| crystal | space group | system | method | remark | volume per atom [Å³ per atom] | experimental value |
|---|---|---|---|---|---|---|
| NaYSe2 | R-3m | - | PET-OMAD-S (machine-learned potential) | - | 25 | - |
| SnGe | #216 | -0.8% biaxial strain parallel to (001) | GFN1-xTB (tight binding) | - | 28 | - |
| Mo2IrCu | #25 | - | DFT (PBEsol) | - | 14 | - |
| Rh2CuAl | #123 | - | DFT-LDA | - | 13 | - |
| GaBP2 | #160 | - | DFT-LDA | - | 15 | - |
| diamond-cubic germanium | - | pressure: 4.5 GPa | PET-OMAD-S (machine-learned potential) | - | 21 | Ge (Fd-3m) at ambient pressure: volume = 22.63 Å³/atom (diffraction) |
| NbAs (niobium monoarsenide) | #109 | pressure: 5 GPa | DFT (PBE) | - | 17 | NbAs (I41md) at ambient pressure: volume = 17.39 Å³/atom (diffraction) |
| Ti2CuAl | #156 | - | EAM (force field) | - | 16 | - |
| fluorite cadmium(II) fluoride | #225 | - | SCAN | - | 13 | volume = 13.03 Å³/atom (diffraction) |
| LaRh2Si2 | I4/mmm | - | PET-OMAD-S (machine-learned potential) | - | 17 | - |
| zinc-blende aluminium arsenide | #216 | - | GFN1-xTB (tight binding) | - | 22 | volume = 22.67 Å³/atom (diffraction) |
| ScAlN2 | #123 | - | DFT-LDA | - | 10 | - |
| calcium acetylide-I | #139 | pressure: 15 GPa | r2SCAN meta-GGA | - | 13 | CaC2 (P-1) at ambient pressure: volume = 16.32 Å³/atom (diffraction) |
| rock-salt ScP | Fm-3m | - | MACE-MPA-0 (machine-learned potential) | - | 19 | volume = 18.74 Å³/atom (diffraction) |
| rock-salt NbC | Fm-3m | - | DFT-LDA | - | 11 | volume = 11.16 Å³/atom (diffraction) |
| VTa2C3 | #164 | - | DFT (PBEsol) | - | 10 | - |
| B2 LiAg | - | +2% biaxial strain parallel to (110) | r2SCAN meta-GGA | - | 16 | unstrained LiAg (Pm-3m): volume = 15.90 Å³/atom (diffraction) |
| Al3NP2 | #156 | +1.6% biaxial strain parallel to (11-20) | PBEsol+D3(BJ) | - | 17 | - |
| fluorite-type mercury(II) fluoride | - | - | SCAN | - | 14 | volume = 14.17 Å³/atom (diffraction) |
| VNbCO | #156 | - | r2SCAN meta-GGA | - | 10 | - |
| zincite (zinc(II) oxide) | - | -0.8% biaxial strain parallel to (0001) | PET-MAD-S 1.6 (machine-learned potential) | - | 12 | unstrained ZnO (P63mc): volume = 11.90 Å³/atom (293 K, diffraction) |
| InGa2As3 | #119 | - | DFT (PBE) | - | 26 | - |
| MgZnO2 | #123 | - | PBEsol+D3(BJ) | - | 9 | - |
| Ag | Fm-3m | at 9 GPa | DFT (PBE) | - | 16 | Ag (Fm-3m) at ambient pressure: volume = 17.05 Å³/atom (293 K, diffraction) |
| Na4H3I | #221 | - | DFT-LDA | - | 21 | - |
| Co4GeSi3 | #146 | - | DFT-LDA | - | 11 | - |
| Ta | Im-3m | +0.75% biaxial strain in the (001) plane | DFT (PBEsol) | - | 18 | unstrained Ta (Im-3m): volume = 18.06 Å³/atom (diffraction) |
| TiCuAl2 | P4/mmm | - | r2SCAN meta-GGA | - | 14 | - |
| TiAgCu2 | I-4m2 | - | EAM (force field) | doubtful: it relaxed to a cell whose proportions differ from the given one's by over 8% | 15 | - |
| NaCl-type barium sulphide | - | +2.4% biaxial strain parallel to (001) | PET-OMat-S+D3(BJ) (machine-learned potential) | - | 34 | unstrained BaS (Fm-3m): volume = 32.58 Å³/atom (diffraction) |
| Li8TeO3 | #221 | - | DFT (PBEsol) | - | 11 | - |
| TaMo3 | #123 | - | PET-OMAD-S (machine-learned potential) | - | 16 | - |